Calculated properties

1. BaMnAs [P4/nmm]: rev-vdW-DF2 volume 26.3 Å³ per atom
2. tetragonal ZnTe (zinc telluride) [P4₂/mnm]: PBEsol volume 29.5 Å³ per atom [expt.: ZnTe (F-43m): volume = 28.22 Å³/atom (diffraction)]
3. orthorhombic Cu₃NiCo [Fmm2], I4mm configuration: EAM (force field) volume 11.5 Å³ per atom
4. rhombohedral NbLu₂NaO₆ [R3], ordered, space group R3, 75% unlike pairs: r2SCAN volume 13.0 Å³ per atom
5. B2 RuHf: r2SCAN volume 16.8 Å³ per atom [expt.: volume = 16.90 Å³/atom (diffraction)]
6. rhombohedral BiFeO3 [R3c]: r²SCAN+rVV10 volume 12.2 Å³ per atom [expt.: volume = 12.48 Å³/atom (diffraction)]
7. monoclinic BeAs₂ [C2/c]: TM volume 18.6 Å³ per atom
8. Ag2MgSiTe4 [I-4]: PBEsol volume 30.4 Å³ per atom
9. triclinic C₃S₈ [P1̄], at p = 6 GPa: r²SCAN+rVV10 volume 16.5 Å³ per atom [expt.: C3S8 (P-1) at ambient pressure: volume = 20.98 Å³/atom (diffraction)]
10. rhombohedral Al₃Ga₃InAs₇ [R3m]: PBEsol volume 23.5 Å³ per atom
11. rock salt tin selenide: HSE06 volume 27.0 Å³ per atom [expt.: volume = 27.27 Å³/atom (diffraction)]
12. orthorhombic PtNiIr₂Ca₄N₄ [Fmmm]: PBEsol volume 15.9 Å³ per atom
13. orthorhombic ordered HgSe₀.₂₅S₀.₇₅ [Cmmm]: r2SCAN volume 21.8 Å³ per atom
14. monoclinic ordered Mg₂Sn₀.₂₅Si₀.₇₅O₄ [Pm]: PBEsol volume 10.8 Å³ per atom
15. Ca3FeNb2O9 [P-3m1]: PBEsol volume 12.2 Å³ per atom
16. tetragonal Zn₂Cu₄MnMg [P4/mmm], -3% biaxial strain parallel to (100): PET-OMat-S (machine-learned potential) volume 12.9 Å³ per atom
17. cubic PtBa₄ [Pm3̄m], +1.5% biaxial strain parallel to (001): r²SCAN+rVV10 volume 51.6 Å³ per atom
18. orthorhombic IrRuY [Imma], -1.2% biaxial strain parallel to (001): r2SCAN volume 17.6 Å³ per atom
19. Ge2Bi2Se5 [Cm]: PBEsol volume 26.4 Å³ per atom
20. Ba4Hf3Se10 [I4/mmm]: SevenNet-l3i5 (machine-learned potential) volume 30.0 Å³ per atom
21. monoclinic In₄Al₂Sr₃ [C2/m]: PBEsol (remark: doubtful) volume 28.0 Å³ per atom
22. CsRbHgTe [F-43m]: TM volume 40.8 Å³ per atom
23. rhombohedral TmCsO₂ [R3̄m]: r2SCAN volume 18.1 Å³ per atom
24. monoclinic Nb₂TiSi₃Ge₃ [C2]: r²SCAN+SOC volume 15.2 Å³ per atom